DFT results

[PBEsol] CdZn2S3 (P3m1), +2.4% biaxial strain in the (11-20) plane: a-axis lattice constant = 3.937 Å, unit cell dimension c = 9.865 Å, mass density = 4.351 g/cm^3, average nearest-neighbour interatomic distance = 2.374 Å, minimum first-shell coordination distance d_min of S = 2.340 Å, distance from S to its farthest first-shell neighbor = 2.547 Å
[r²SCAN] triclinic MoNb₂O₈ (P1, triclinic), (001)-plane biaxial strain: +2.4%: a-axis lattice constant = 3.947 Å, b = 4.077 Å, unit cell dimension c = 10.12 Å, mass density = 4.260 g/cm^3, average nearest-neighbour interatomic distance = 1.822 Å, minimum first-shell coordination distance d_min of O = 1.713 Å
[r²SCAN] rhombohedral GaNiMgSr (R3m, rhombohedral): a-axis lattice constant = 4.289 Å, unit cell dimension c = 17.50 Å, mass density = 4.294 g/cm^3, average nearest-neighbour interatomic distance = 2.718 Å
[r²SCAN] tetragonal Zn₂Au₂La (I4/mmm, tetragonal), uniaxially strained by +0.5% along [001]: a-axis lattice constant = 4.172 Å, unit cell dimension c = 11.99 Å, mass density = 10.56 g/cm^3, average nearest-neighbour interatomic distance = 2.753 Å, minimum first-shell coordination distance d_min of La = 3.268 Å, distance from La to its farthest first-shell neighbor = 3.268 Å
[r²SCAN] A15 Nb3Pt (Pm-3n): a-axis lattice constant = 5.172 Å, mass density = 11.38 g/cm^3, average nearest-neighbour interatomic distance = 2.662 Å, average bond length from Pt to its 12 closest atoms = 2.891 Å [lab value: a = 5.153 Å, density = 11.5 g/cm³]
[r²SCAN] monoclinic SnCu₁₀Ge (C2/m, monoclinic), P = 6 GPa: a-axis lattice constant = 7.529 Å, b = 7.526 Å, unit cell dimension c = 5.470 Å, mass density = 9.424 g/cm^3, average nearest-neighbour interatomic distance = 2.499 Å, minimum first-shell coordination distance d_min of Sn = 2.590 Å
[r²SCAN] orthorhombic Zn₅Hf (Cmmm, orthorhombic): a-axis lattice constant = 3.990 Å, b = 11.29 Å, unit cell dimension c = 4.092 Å, mass density = 9.108 g/cm^3, average nearest-neighbour interatomic distance = 2.662 Å
[r2SCAN+D3(BJ)] hexagonal TiSTe (P6̄m2, hexagonal), P = 3 GPa: a-axis lattice constant = 3.434 Å, unit cell dimension c = 12.54 Å, mass density = 5.382 g/cm^3, average nearest-neighbour interatomic distance = 2.593 Å, minimum first-shell coordination distance d_min of S = 2.460 Å, distance from S to its farthest first-shell neighbor = 2.460 Å
[PBEsol] half-Heusler titanium cobalt antimonide: a-axis lattice constant = 5.817 Å, mass density = 7.711 g/cm^3, average nearest-neighbour interatomic distance = 2.519 Å, minimum first-shell coordination distance d_min of Ti = 2.519 Å, distance from Ti to its farthest first-shell neighbor = 2.519 Å [lab value: a = 5.883 Å (C1b half-Heusler, X-ray powder diffraction)]
[r²SCAN] cubic calcium hexafluoroplumbate(IV) (Fm3̄m, cubic): a-axis lattice constant = 8.622 Å, mass density = 3.744 g/cm^3, average nearest-neighbour interatomic distance = 2.089 Å, minimum first-shell coordination distance d_min of F = 2.067 Å, distance from F to its farthest first-shell neighbor = 2.244 Å [lab value: a = 8.476 Å (diffraction)]
[r2SCAN+D3(BJ)] orthorhombic arsenic(III) fluoride (Pna2₁, orthorhombic), P = 4.5 GPa: a-axis lattice constant = 6.346 Å, b = 4.770 Å, unit cell dimension c = 6.836 Å, mass density = 4.234 g/cm^3, average nearest-neighbour interatomic distance = 1.755 Å, minimum first-shell coordination distance d_min of As = 1.751 Å
[r²SCAN] orthorhombic Al₅Hf (Cmmm, orthorhombic), uniaxially strained by -1% along [001]: a-axis lattice constant = 4.037 Å, b = 12.63 Å, unit cell dimension c = 3.911 Å, mass density = 5.218 g/cm^3, average nearest-neighbour interatomic distance = 2.811 Å, minimum first-shell coordination distance d_min of Hf = 2.811 Å